Within DFT-r2SCAN, YBiAl₂S₆ (space group #31) is found to have a calculated least direct gap of 2.19 eV. CuCmO2 (space group P63/mmc) was studied in r2SCAN+U, where its shear modulus equals 28 GPa and its Young's modulus equals 77 GPa. Ag3SbTe4 (space group I-42m) (temperature: 300, bands: hse06) was studied in derived from Boltzmann transport at a constant relaxation time (r2SCAN's bands fitted to HSE06's, with spin-orbit coupling), and from Boltzmann transport with scattering in proportion to the density of states (r2SCAN's bands fitted to HSE06's, with spin-orbit coupling), where its Seebeck coefficient without doping at 300 K on which both models agree equals -32 μV/K. Within DFT-r2SCAN, the (30-1) surface of Zn2Sn2AsP3 (space group C2) is found to have a surface energy of 0.82 J/m2. Within DFT-r2SCAN, La₇Y₂BiP₆S₂(21̄1̄6) (space group #148) is found to have a work function of 3.06 eV. YScNbN₃ (space group #156) was studied in DFT-r2SCAN, where its shear modulus equals 158 GPa and its Young's modulus equals 386 GPa. Within DFT-HSE06, Rb₂Zn₅Sb₄ (space group #63) is found to have a volume of 27.2 Å³/atom. In the lab, it shows a volume of 26.49 Å³/atom (200 K, diffraction). Within DFT-r2SCAN, CdTa₂O₆(201) (space group #62) is found to have an ionization energy of 6.28 eV. Rb₃TlZn₆O₈ (space group #4) (temperature: 300) was studied in DFT-r2SCAN, where its lattice thermal conductivity in its best direction at 300 K by the Boltzmann equation in r2SCAN equals 1.61 W/(m K), its mean lattice thermal conductivity with one isotope of each element at 300 K by the Boltzmann equation in r2SCAN equals 1.30 W/(m K), its share of the heat-carrying phonons' scattering that is by four-phonon collisions at 300 K by the Boltzmann equation in r2SCAN equals 10.6 %, its free path beyond which half of the heat is carried at 300 K by the Boltzmann equation in r2SCAN equals 16.4 nm, its lattice thermal conductivity along a at 300 K by the Boltzmann equation in r2SCAN equals 1.09 W/(m K) and its lattice thermal conductivity along b at 300 K by the Boltzmann equation in r2SCAN equals 1.18 W/(m K). AlSbO₄ (space group #65) was studied in DD-RSH-CAM with spin-orbit coupling, where its calculated band gap equals 5.44 eV. CsAgIn₂Te₄ (space group #152) was studied in r2SCAN+rVV10, where its calculated band gap equals 0.72 eV. Within DFT-r2SCAN, Y₅Th₃B₂₀(011̄) (space group #1) is found to have a surface energy of 1.89 J/m2.